{"compound": "C17H15PO4", "space_group": "P1", "method": "rVV10", "remark": "doubtful: the cell isn't fully relaxed", "formation energy from the elements [eV atom⁻¹]": -0.30}
{"compound": "ZrTaMo2S8", "space_group": "Pmm2", "system": "-1% biaxial strain in the (010) plane", "method": "r²SCAN+rVV10", "volume [Å3/atom]": 19.1}
{"compound": "GaB3N3As", "space_group": "P3m1", "method": "vdW-DF-cx", "volume [Å3/atom]": 9.3}
{"compound": "WCrSe6", "space_group": "P4/nmm", "method": "DFT-PBEsol", "density ρ [g/cm³]": 4.781, "mean nearest-neighbour distance [Å]": 2.293, "unit cell dimension a [Å]": 6.469, "c [Å]": 11.78, "Se-site bond distance averaged over the first neighbor shell [Å]": 2.350}
{"compound": "Mg2Gd3In", "space_group": "Cmmm", "method": "DFT-PBEsol", "volume [Å3/atom]": 26.6}
{"compound": "LaTlSe2", "space_group": "R-3m", "method": "DFT (LDA)", "volume [Å3/atom]": 29.7}
{"compound": "Mg2LiAlTe4", "space_group": "I-42m", "method": "DD-r²SCANH", "calculated band gap Eg [eV]": 3.82}
{"compound": "C10H6Se2", "space_group": "P-1", "method": "r²SCAN+rVV10", "volume [Å3/atom]": 11.5, "expt.": "volume = 12.25 Å³/atom (298 K, diffraction)"}
{"compound": "Na2MgH4", "space_group": "I4/mmm", "method": "DFT-r2SCAN", "G_Hill [GPa]": 25.39, "Young's modulus (Voigt–Reuss–Hill average) [GPa]": 60.52, "second-order elastic constant C11 [GPa]": 65.66, "second-order elastic constant C12 [GPa]": 13.06, "second-order elastic constant C13 [GPa]": 18.73}
{"compound": "ordered InP0.8As0.2", "space_group": "R-3m", "method": "MACE-MPA-0 (machine-learned potential)", "volume [Å3/atom]": 21.6}
{"compound": "La2Pt8NiPd", "space_group": "P6/mmm", "system": "-1% (10-10) biaxial strain", "method": "HSEsol", "N(E) within ~0.4 eV of EF [states/eV per atom]": 0.537}
{"compound": "Ti6InSn", "space_group": "Pmm2", "method": "PET-OMAD-S (machine-learned potential)", "volume [Å3/atom]": 17.4}
{"compound": "HfZr2S5Te", "space_group": "P1", "system": "+2% (001) biaxial strain", "method": "rev-vdW-DF2", "harmonic mean of the directional hole effective masses [m0]": 0.722, "energy relative to the unstrained structure [meV/atom]": 7.724, "mean in-plane normal stress in the tension-positive convention [GPa]": 2.572}
{"compound": "SrO", "space_group": "Pm-3m", "method": "DFT (LDA)", "volume [Å3/atom]": 14.0, "expt.": "SrO (Fm-3m): volume = 17.18 Å³/atom (diffraction)"}
{"compound": "Pd6Au5Cd", "space_group": "P2/m", "method": "MACE-MPA-0 (machine-learned potential)", "lowest Γ-point phonon frequency excluding acoustic modes (imaginary reported as negative) [cm^-1]": 50.39}
{"compound": "BaAg2MnTe4", "space_group": "I222", "method": "DFT-PBEsol", "N(E) within ~0.2 eV of EF [states/eV per atom]": 0.354, "near-EF spin polarization [%]": 57.41, "max. atomic spin moment ms [μ_B]": 3.434}
{"compound": "ordered Cd0.8Hg0.2Te0.4Se0.6", "space_group": "Cm", "system": "+3% (100) biaxial strain", "method": "Stillinger-Weber (force field)", "energy relative to the unstrained structure [meV/atom]": 14.81, "mean in-plane normal stress in the tension-positive convention [GPa]": 2.544}
{"compound": "HgGeZn2Te4", "space_group": "C2/m", "system": "on the lattice of HgSnZn2Te4", "method": "DFT-r2SCAN", "mean nearest-neighbour distance [Å]": 2.868, "mean bond length between the Ge site and its 6 nearest neighbours [Å]": 3.008}
{"compound": "V2Rh2In", "space_group": "I4/mmm", "system": "in the Ta2Rh2In lattice", "method": "DFT-HSE06", "calculated band gap Eg [eV]": 0.00}
{"compound": "YScO4", "space_group": "Cm", "method": "vdW-DF3-opt1", "harmonic mean of the directional hole effective masses [m0]": 1.909}
{"compound": "BaHfSb2O8", "space_group": "P-3m1", "method": "DFT (LDA)", "harmonic mean of the directional hole effective masses [m0]": 2.482}
{"compound": "NpAl3", "space_group": "Pm-3m", "system": "uniaxial strain ε = +4.5% along [110]", "method": "DFT (LDA)", "remark": "not the ground state", "volume [Å3/atom]": 18.6}
{"compound": "ordered CaZn2S2.5Te0.5", "space_group": "P3", "method": "DFT-PBEsol", "volume [Å3/atom]": 23.8}
{"compound": "Ce2HfO6", "space_group": "P-3m1", "method": "DFT-PBEsol", "harmonic mean of the directional hole effective masses [m0]": 1.842}